First-principles data

Measurements on unstrained Sr2MnO4 (I4/mmm) find a volume of 12.80 Å³/atom (diffraction). Within r2SCAN meta-GGA, Ruddlesden-Popper Sr$_2$MnO$_4$ ((100) plane strained biaxially by -1.2%) (remark: not the ground state) is found to have a volume per atom of 12.6 Å3/atom.
KTlZn2F6 in Fm-3m was studied in r2SCAN meta-GGA, where its volume per atom equals 13.7 Å3/atom.
Measurements on unstrained VRu (Pm-3m) find a volume of 13.37 Å³/atom (diffraction). CsCl-type VRu (uniaxially strained by +1.5% along [111]) was studied in OFR2, where its volume per atom equals 13.3 Å3/atom.
Within DFT-LDA, C3 Nb1 Ta2 Ti3 in P3m1, #156 is found to have a volume per atom of 12.9 Å3/atom.